DFT results

- TiHfGe₂O₈ (I4̄m2): r2SCAN meta-GGA 4p orbital population per Ge atom (occupied states) 0.9, band center ε_4p − E_VBM of occupied Ge states -3.85 eV, 2p orbital population per O atom (occupied states) 5.0, band center ε_2p − E_VBM of occupied O states -2.27 eV
- beta′-ZnAg (Pm3̄m): r2SCAN meta-GGA C11 116 GPa, C12 105 GPa, C44 62.4 GPa [experiment: C11 101.9 GPa (ultrasonic pulse-echo data of Matsuo 1980), C44 54.8 GPa (ultrasonic pulse-echo data of Matsuo 1980)]
- Y2Pd2Sn (Cmmm): r2SCAN meta-GGA average Bader charge of Y 1.69 e, average Bader charge of Pd -1.20 e, average Bader charge of Sn -0.98 e
- Au₂CoLa₆ (P2₁/c): r2SCAN meta-GGA resistivity–mean free path product along the worst axis 40.4 ×10⁻¹⁶ Ω m²
- MoCr₂YO₆ (R3): r²SCAN+U C15 -1.8 GPa
- Al₂Mg₂Se₅ (P3̄m1): r²SCAN+rVV10 electric field gradient (EFG) Vzz at magnesium nuclei -0.028 ×10²¹ V/m², Mg-site field-gradient asymmetry parameter 0.00, absolute value of the nuclear quadrupole coupling constant of magnesium 0.136 MHz, max. NQR freq. (Mg) 0.041 MHz, electric field gradient (EFG) Vzz at aluminum nuclei -2.32 ×10²¹ V/m², Al-site field-gradient asymmetry parameter 0.00
- Ni₅HfO₁₀B₂ (Pnma): r²SCAN+U modulus of rigidity 80.7 GPa, elastic modulus 211 GPa, ν 0.30, volumetric mass density 6.17 g/cm³, B 177 GPa, universal elastic anisotropy (AU) 0.56
- Bi₂Ti₅ (C2/m): r2SCAN meta-GGA smallest titanium–titanium separation d_min 2.81 Å, shortest Ti–Bi distance 2.93 Å